DFT results

compound & symmetry & system & functional & remark & highest optical phonon frequency at Γ [cm-1] & measured \\
\hline
hexagonal WSi$_2$ & - & under biaxial strain of -3% in the (0001) plane & PBE & without LO-TO splitting & 450 & WSi2 (I4/mmm): highest zone-centre phonon = 450 cm⁻¹ (film, Raman scattering) \\
tetragonal SrPbHf$_2$O$_6$ & I$\bar{4}$2m & - & MACE-MPA-0 (machine-learned potential) & without LO-TO splitting & 766 & - \\
CdZnTe2 & P3m1 & +3% biaxial strain in the (0001) plane & bond-order (force field) & without LO-TO splitting & 218 & - \\
ScInN2 & P3m1 & -3% biaxial strain in the (0001) plane, other dimensions held & revPBE+D3(BJ)-ATM & without LO-TO splitting & 616 & - \\
LiLaW2S8 & I-4 & - & PET-MAD-S 1.6 (machine-learned potential) & without LO-TO splitting & 471 & - \\
tetragonal InGa$_2$As$_3$ & I$\bar{4}$m2 & under biaxial strain of -0.8% in the (001) plane & PBEsol & without LO-TO splitting & 254 & - \\
trigonal Ga$_4$Al$_2$N$_3$As$_3$ & P3m1 & - & SevenNet-l3i5 (machine-learned potential) & without LO-TO splitting & 556 & - \\
cubic LiIn & Fd$\bar{3}$m & - & SevenNet-l3i5 (machine-learned potential) & without LO-TO splitting & 217 & - \\
GaAlN2 & P3m1 & +2% biaxial strain in the (0001) plane, other dimensions held & PET-OMat-S (machine-learned potential) & without LO-TO splitting & 660 & - \\
cubic Rb$_2$WHgF$_6$ & Fm$\bar{3}$m & - & SevenNet-l3i5 (machine-learned potential) & without LO-TO splitting & 582 & - \\
tetragonal Ba$_2$RuTiO$_6$ & P4/mmm & - & SevenNet-l3i5 (machine-learned potential) & without LO-TO splitting & 587 & - \\
rhombohedral SnGeSe$_2$ & R$\bar{3}$m & - & PET-OMat-S (machine-learned potential) & without LO-TO splitting & 150 & - \\
wurtzite AlSb & P6$_3$mc & - & PBE & without LO-TO splitting & 311 & AlSb (F-43m): highest zone-centre phonon = 319 cm⁻¹ (infrared reststrahlen reflectivity) \\
orthorhombic Tl$_2$PbO$_3$ & Cmcm & - & PBEsol & without LO-TO splitting & 528 & - \\
monoclinic Si & C2/m & under biaxial strain of +0.8% in the (001) plane & PBEsol & without LO-TO splitting & 529 & unstrained Si (Fd-3m): highest zone-centre phonon = 520 cm⁻¹ (Raman scattering) \\
orthorhombic tridymite (SiO$_2$) & C222$_1$ & -0.8% [100] uniaxial strain & PBE & without LO-TO splitting & 1215 & unstrained SiO2 (P42/mnm): highest zone-centre phonon = 966.2 cm⁻¹ (Raman) \\